DFT (PBE) gives Ba₂ZrMnO₆ (space group P4/mmm) (remark: not the ground state) a DOS at E_F of 0.125 states/eV per atom, a spin polarization near E_F of 99.99 % and a largest local spin magnetic moment μ_spin of 2.465 μ_B. hybrid DFT (HSE06) predicts that an atomically thin sheet of CrOCl has a theoretical band gap of 3.36 eV. PET-OMAD-S (machine-learned potential) gives GaAl₂N₃ (space group Cm) (+0.75% equibiaxial strain in (010)) a mean atomic volume of 10.9 Å³ per atom. DFT (PBE) predicts that LaAgV₂O₆ (space group P4/mmm) (at 8 GPa) has a DOS near E_F (about ±0.2 eV) of 0.341 states/eV per atom, a spin polarization near E_F of 17.57 % and a largest local spin magnetic moment μ_spin of 0.630 μ_B. WC gives BaSrTi2O6 (space group Fm-3m) (remark: doubtful: it includes the strain energy of another functional's geometry) a total-energy difference E − E_P4/mmm of 6.35 meV/atom. r2SCAN+rVV10 gives ReCu₂Cl₆ (space group R-3) (remark: not the ground state; doubtful) a lowest optical phonon frequency at Γ (imaginary shown as negative) of 52.54 cm⁻¹. r2SCAN+rVV10 predicts that SnSSe (space group P-3m1) has a CBM effective mass of 0.33 m_0. PET-OMat-S+D3(BJ) (machine-learned potential) predicts that Sc2InGaN4 (space group Pmm2) has a mean atomic volume of 11.2 Å³ per atom. MACE-MPA-0 (machine-learned potential) gives Sr₂MgReS₆ (space group Fm-3m) a bulk modulus K of 57 GPa. EAM (force field) gives Ag4CuAl5 (space group P-6m2) (at 3 GPa) (remark: doubtful: it relaxed to a cell whose proportions differ from the given one's by over 8%) a mean atomic volume of 15.9 Å³ per atom. DFT (r2SCAN) gives RbAgIn₂Br₈ (space group P-1) (at 1 GPa) (remark: doubtful) an orientationally averaged effective hole mass (harmonic average) of 1.881 m_0. rigid-ion Morse (force field) gives MgCu₂SiO₄ (space group P-3m1) (at 6 GPa) a mean atomic volume of 10.5 Å³ per atom. DFT (PBE) gives cubic Ag₂O (space group Pn-3m) a mean atomic volume of 18.7 Å³ per atom. Experimentally, it has a volume of 17.50 Å³/atom (diffraction). PBE+D3(BJ) predicts that PtZrTaNbS₈ (space group P2/m) has a DOS near E_F (about ±0.4 eV) of 0.424 states/eV per atom. DFT (PBEsol) gives Ni3Al4 (space group C2/m) (+2.4% biaxial strain in the (100) plane) a maximum first-shell Ni–neighbour separation r_max of 2.517 Å and a (100) out-of-plane strain of -3.980 %. DFT (PBE) predicts that Sr₂RuNbO₆ (space group I4/m) (-1.5% equibiaxial strain in (001)) has a mean atomic volume of 12.6 Å³ per atom. DFT (PBE) gives Pd3Co5Si8 (space group Cm) a crystal density of 6.702 g/cm³, an avg. NN distance r_NN of 2.300 Å, a cell parameter a of 11.93 Å, a cell parameter along the b axis of 6.555 Å, a lattice parameter c of 5.314 Å and a conventional-cell β of 90.66 degrees. DFT (r2SCAN) predicts that Pt₂BeGa (space group Fm-3m) has an E_f of -0.56 eV per atom. GFN1-xTB (tight binding) gives AlB₅P₆ (space group Amm2) a mean atomic volume of 17.6 Å³ per atom. PBEsol+D3 predicts that PbSiGe6 (space group Amm2) (-0.8% uniaxial strain along [010]) has a mean atomic volume of 24.2 Å³ per atom. r2SCAN+rVV10 predicts that cubic CoGe (at 6 GPa) has a mean atomic volume of 11.6 Å³ per atom. Stillinger-Weber (force field) predicts that Cd₂ZnSe₃ (space group I-4m2) (-3% equibiaxial strain in (001)) has a strain energy E_s of 15.40 meV/atom and an average of the two in-plane principal stresses (tension taken as positive) of -3.227 GPa. DFT (PBE) gives Ag₃Cu₃Sn₂ (space group Amm2) ((010) biaxial strain, ε_∥ = +2%, ε_⊥ = 0) a theoretical band gap of 0.00 eV. revPBE gives an atomically thin sheet of PbO a theoretical lowest direct bandgap of 2.465 eV. DFT (PBE) predicts that Pt₆FeNi₇ (space group P4/mmm) (keeping the Mn₆FeNi₇ lattice) has a theoretical band gap of 0.00 eV. DFT (PBEsol) predicts that Co9PtNi2 (space group P4/mmm) (+1.5% biaxial strain in the (001) plane) has a mean atomic volume of 10.9 Å³ per atom. WC gives Mn₂CoPt (space group P4/mmm) (keeping the Mn₂CoNi lattice) a magnetic moment per atom of 2.17 μB/atom. DFT (PBE) gives an atomically thin sheet of MoS₃ (uniaxial ε = -0.75% along the shortest lattice translation) (remark: doubtful: the cells may differ in a second way, such as a distortion that only some of them made, so their differences needn't come from the stated change) an ionization potential (IP) of 6.56 eV. DFT (LDA) predicts that α-PbO₂ (-1% equibiaxial strain in (100)) (remark: doubtful: it relaxed to a cell whose proportions differ from the given one's by over 8%) has a strain energy E_s of 1.121 meV/atom and an average of the two in-plane principal stresses (tension taken as positive) of -1.472 GPa. PET-MAD-S 1.6 (machine-learned potential) gives PtPdSi (space group F-43m) (+1.5% equibiaxial strain in (001)) a mean atomic volume of 15.5 Å³ per atom. PBE0@PBE gives an atomically thin sheet of GaAlTe₂ (+1.6% in-plane biaxial strain) a theoretical lowest direct bandgap of 3.391 eV. DFT (PBEsol) gives beta-Si3N4 (space group P63/m) (-2.4% biaxial strain in the (10-10) plane) a mean atomic volume of 10.1 Å³ per atom. In the lab, unstrained Si3N4 (P63/m) shows a volume of 10.42 Å³/atom (diffraction).